PbSrTe2 [P4/mmm, tetragonal]; PBEsol; bulk modulus: 40 GPa
alpha-yttrium dicarbide, at 6 GPa; PBE; volume: 13 Å³ per atom; vs experiment: YC2 (I4/mmm) at ambient pressure: volume 13.95 Å³/atom (diffraction)